Computed values

orthorhombic Zr2HfN3(010) slab in #59, 6.9 Å thin film; DFT-r2SCAN; calculated energy gap 0.0 eV
monoclinic AlIn2Cu3O6 in #12; DFT-PBEsol; calculated energy gap 0.8 eV
tetragonal ScYN2(110) slab in #123, 11.8 Å thin film; DFT-HSE06; calculated energy gap 1.1 eV
AlAs(110) slab, 4.1 Å thin film; PBEsol+D3(BJ); calculated energy gap 2.0 eV; vs observed: bulk AlAs (F-43m): band gap = 2.16 eV
rhombohedral GeSb2SeTe3 in #160, freestanding sheet, layer number N = 1; DFT-r2SCAN; calculated energy gap 0.5 eV
orthorhombic NaKTe(001) slab in #62, 18.8 Å thin film; PBE0@PBE; calculated energy gap 3.2 eV
tetragonal MgLiN(101) slab in #131, 8.6 Å thin film; HSE06@PBE; calculated energy gap 2.2 eV; vs observed: bulk MgLiN (alloy, Fm-3m): band gap = 3.3 eV
trigonal ordered Cs0.5K1.5PtC2 in #156; DFT-r2SCAN; calculated energy gap 1.2 eV
beta-brass (ZnCu) in #221; DFT-PBE; calculated energy gap 0.0 eV; vs observed: band gap = 0 eV (metallic, no gap)
tetragonal LiSbSe2 in #141; DFT-HSE06; calculated energy gap 0.0 eV
monoclinic ordered Hg0.25Zn0.75S in #8; LAK; calculated energy gap 2.1 eV
trigonal Cd2BaP2(10-11) slab in #164, 3.4 Å thin film; DFT-r2SCAN; calculated energy gap 1.6 eV; vs observed: bulk Cd2BaP2 (P-3m1): band gap = 1.46 eV (powder, photoluminescence)
rhombohedral InGdN2(11-20) slab in #166, 3.5 Å thin film; DFT-PBE; calculated energy gap 0.3 eV
rhombohedral Al3PbSr2Ge3H3 in #146; PBE0; calculated energy gap 1.5 eV
GeSb2Se4 in R3m, sheet, 1 layer; DFT (LDA) (remark: doubtful: the gap is so narrow that the bands may be crossed or inverted); calculated energy gap 0.1 eV
Pt5NiGe3Si in Amm2, (010) surface, 5.2 Å film; DFT-PBE; calculated energy gap 0.0 eV
hexagonal SnSe2(10-11) slab in #180, 10.1 Å thin film; PBE+D3 (remark: doubtful: the cells may differ in a second way, such as a distortion that only some of them made, so their differences needn't come from the stated change); calculated energy gap 0.6 eV; vs observed: bulk SnSe2 (phase not stated): band gap = 1.0 eV (single crystal, indirect, forbidden transitions, optical absorption)
rhombohedral NbAlN2(11-20) slab in #166, 7.2 Å thin film; DFT-PBE; calculated energy gap 0.0 eV
InP(110) slab, 16.6 Å thin film; DFT-PBE; calculated energy gap 1.0 eV; vs observed: bulk InP (zincblende, F-43m): band gap = 1.34 eV (300 K, direct)
tetragonal GaTlSeTe(100) slab in #127, 8.5 Å thin film; HSE06@PBE; calculated energy gap 1.2 eV
hexagonal Cr2Ta(10-10) slab in #194, 12.6 Å thin film; DFT-PBE (remark: doubtful); calculated energy gap 0.0 eV
ZnTe in F-43m; r2SCAN+D4; calculated energy gap 1.9 eV; vs observed: band gap = 2.26 eV
zincblende BiGa(110) slab, 9.0 Å thin film; DFT-r2SCAN; calculated energy gap 0.3 eV
A-type Lu2O3(0001) slab, 11.5 Å thin film; DFT-r2SCAN; calculated energy gap 4.5 eV; vs observed: bulk Lu2O3 (Ia-3): band gap = 5.5 eV
rhombohedral AlYO3(11-20) slab in #167, 10.5 Å thin film; DFT-r2SCAN; calculated energy gap 4.7 eV
rammelsbergite (NiAs2) in Pnnm, (100) surface, 7.0 Å film; DFT-PBE; calculated energy gap 0.0 eV; vs observed: bulk NiAs2 (β, rammelsbergite, marcasite type, Pnnm): band gap = 0.05 eV (ceramic, thermal gap, approximate, from data at 400-500 K, resistivity vs temperature)
trigonal ordered Cd0.5Zn0.5Se(11-20) slab in #156, 6.2 Å thin film; HSE06@PBE; calculated energy gap 2.8 eV; vs observed: bulk Cd0.5Zn0.5Se (alloy, F-43m): band gap = 2.1 eV (experimental value quoted from Adachi's 2009 compilation)
cubic AgBa2Sb(110) slab in #225, 14.8 Å thin film; HSE06@PBE; calculated energy gap 0.6 eV
orthorhombic ordered Sn0.5Si0.5O2(110) slab in #20, 5.1 Å thin film; PBE0@PBE; calculated energy gap 5.2 eV
matlockite-type BaFCl; GLLB-SC; calculated energy gap 9.6 eV
SiGe in Pnma, (001) surface, 3.4 Å film, hydrogen-capped; HSEsol; calculated energy gap 2.1 eV; vs observed: Si0.5Ge0.5 (alloy, amorphous): optical gap = 1.43 eV (film, hydrogenated a-Si,Ge:H, about 50 at.% Ge, magnetron sputtered, Tauc plot)
tetragonal InSc3YN5 in #107; HSE06+D3(BJ); calculated energy gap 1.2 eV